DFT-PBE gives Hf3TiO8 in Amm2 (remark: doubtful: it includes the strain energy of another functional's geometry) a formation energy of -3.4 eV per atom.
PET-OMat-S (machine-learned potential) gives ordered Cd0.125Hg0.25Zn0.625S in Pm a volume of 22 Å³ per atom.
DFT-PBE gives Fe8Co5Ni3 in P2/m a shortest distance from Co to its first shell of neighbours of 2.446 Å and a longest distance from Co to its first shell of neighbours of 3.069 Å.
DFT-PBE gives K2NiF4-type La2CoO4 a density of states within about 0.2 eV of the Fermi level of 0.340 states/eV per atom, a spin polarisation near the Fermi level of -74.72 % and a largest spin moment on one atom of 1.910 μB. As measured, La2CoO4 (phase not stated) has an ordered moment of 2.9 μB (single crystal, for Co, same in both magnetic phases, not corrected for zero-point reduction, neutron diffraction).
PET-OMAD-S (machine-learned potential) predicts that body-centered cubic elemental potassium has an elastic constant C11 of 1.21 GPa, an elastic constant C12 of 6.14 GPa and an elastic constant C44 of 3.10 GPa. In experiments on it, the C11 is 3.715 GPa (single crystal), the C12 is 3.14 GPa (A2, single crystal, 298 K, adiabatic) and the C44 is 1.9 GPa (cubic, single crystal, 298 K, adiabatic).
DFT-PBE predicts that ordered Hf0.2Zr0.4Ti0.4N in I4/mmm (+2.4% (110) biaxial strain) has a lattice constant a of 3.181 Å, a lattice constant c of 22.94 Å, a density of 7.541 g/cm³, a mean distance to the nearest neighbour of 2.213 Å, a shortest distance from Ti to its first shell of neighbours of 2.212 Å and a longest distance from Ti to its first shell of neighbours of 2.289 Å.
DFT-PBEsol predicts that ordered Mg0.2Zn0.8O in R3m (-1% (10-10) biaxial strain) has a lattice constant c of 39.00 Å, a density of 5.173 g/cm³, a mean distance to the nearest neighbour of 1.966 Å, a shortest distance from Zn to its first shell of neighbours of 1.966 Å, a longest distance from Zn to its first shell of neighbours of 1.976 Å and a strain normal to the (10-10) plane of 1.111 %.
PET-OMAD-S (machine-learned potential) gives Ta2WN3 in P-6 (-0.75% uniaxial strain parallel to [0001]) a volume of 11 Å³ per atom.
PET-MAD-S 1.6 (machine-learned potential) gives wurtzite aluminium nitride in P63mc (-0.5% (0001) biaxial strain) an energy relative to the unstrained cell of 0.731 meV/atom and a mean in-plane stress, positive in tension of -2.276 GPa.
DFT-r2SCAN gives GaAl3N4 in P3m1 (+1.6% uniaxial strain along [0001]) a calculated band gap of 3.7 eV. When Al0.75Ga0.25N (alloy, wurtzite, P63mc) is measured, the band gap is 5.25 eV (film, 300 K, deep-UV photoluminescence).
DFT-PBEsol gives ordered ZnSe0.5Te0.25S0.25 in Fmm2 a volume of 23 Å³ per atom.
PBE+U gives HgZnS2 in P63mc (at 3 GPa) an electron effective mass of 0.10 electron masses.